DFT results

TaTi3P2 in I4mm
functional: optB88-vdW
calculated bandgap: 0.00 eV

HfVS3Te in P3m1
functional: r2SCAN+rVV10
cell volume per atom: 22.6 Å³ per atom

CaLaPd2As2 in P-3m1
functional: WC
near-Fermi-level density of states (DOS, window half-width ≈ 0.2 eV): 0.320 states/eV per atom

HfTi2Fe3Rh3Ga3 in Imm2
functional: HSE06
heat of formation: -0.57 eV atom⁻¹

Hf2CN4 in P-3m1, (0001) in-plane biaxial strain of +3%
functional: SCAN+rVV10
cell volume per atom: 12.5 Å³ per atom

Cs2KCoC6N6 in Fm-3m
functional: r²SCAN
cell volume per atom: 23.7 Å³ per atom

Ce2AsCl2I in P4mm, +3% axial strain in the [001] direction
functional: PBEsol
average strain perpendicular to the loading direction: -0.801 %

Ba2FeTaO6 in P4/mmm
functional: GAM
remark: not the ground state
near-Fermi-level density of states (DOS, window half-width ≈ 0.2 eV): 0.184 states/eV per atom
electron spin polarization in an energy window around EF: -71.99 %
largest atomic spin magnetic moment: 3.847 μ_B

IrSb in P6_3mc
functional: LDA
heat of formation: 0.34 eV atom⁻¹

CsTlTcFCl5 in P4mm
functional: LDA
near-Fermi-level density of states (DOS, window half-width ≈ 0.4 eV): 0.862 states/eV per atom

BaSrGeAs2 in P2_1, (001) in-plane biaxial strain of +1.5%
functional: r²SCAN
a-axis lattice constant: 7.687 Å
b lattice parameter: 9.673 Å
lattice constant c: 8.602 Å
D_calc: 4.845 g/cm3
mean distance to the closest neighbouring atom: 2.729 Å
minimum distance from Ba to its nearest neighbors: 3.254 Å

Sb2GaP3 in Immm
functional: r2SCAN-L
remark: doubtful: it includes the strain energy of another functional's geometry
heat of formation: 0.12 eV atom⁻¹

Nb2Sn3S6Se4 in P3m1
functional: rev-vdW-DF2
heat of formation: -0.63 eV atom⁻¹

Ta2WVS8 in Imm2, under 1 GPa pressure
functional: r2SCAN+rVV10
near-Fermi-level density of states (DOS, window half-width ≈ 0.4 eV): 0.515 states/eV per atom

K2Ti4O9 in C2/m, -1.2% axial strain in the [010] direction
functional: HSE06
calculated bandgap: 4.96 eV
measured: unstrained K2Ti4O9 (C2/m): band gap = 3.54 eV (optical absorption edge)

1T-NbS2 in P-3m1
functional: r2SCAN+rVV10
near-Fermi-level density of states (DOS, window half-width ≈ 0.2 eV): 0.603 states/eV per atom
mean carrier speed at the Fermi energy: 4.508 10⁵ m/s

Li4NI in P4/nmm
functional: M08-HX
calculated min. direct gap: 3.373 eV

MnPd4Pt in C2/m, +3% biaxial strain in the (001) plane
functional: r²SCAN
calculated bandgap: 0.00 eV

LiSrHfNbO6 in F-43m
functional: HSE06
heat of formation: -3.04 eV atom⁻¹

Na2UO3 in C2/m
functional: MACE-MPA-0+D3(BJ) (machine-learned potential)
remark: without LO-TO splitting
ω_max(Γ): 482 cm^-1

Mg2Ti2Ir2InAl in P-4m2, +1% biaxial strain parallel to (001), zero out-of-plane strain
functional: HSE06
calculated min. direct gap: 1.534 eV
50th-percentile optical transition energy: 3.436 eV
strain energy per atom: 2.831 meV/atom
avg. in-plane stress (+ = tension): 3.201 GPa

HfSi3C4 in P-43m, Imm2 order with 50% unlike pairs
functional: evGW0@r2SCAN
strong-absorption onset (α = 10 μm⁻¹): 3.267 eV
R(589 nm): 27.23 %
real part of the complex refractive index at 589 nm: 3.182
k at 589 nm: 0.000
real part of the complex refractive index at 193 nm: 2.894
k at 193 nm: 1.992

Hf3Nb3Ir2 in Pmm2
functional: r²SCAN
elastic-constant Debye temperature TD: 290.6 K

Cr3Fe in Pm-3n
functional: HSE06
remark: doubtful; without LO-TO splitting
ω_max(Γ): 314 cm^-1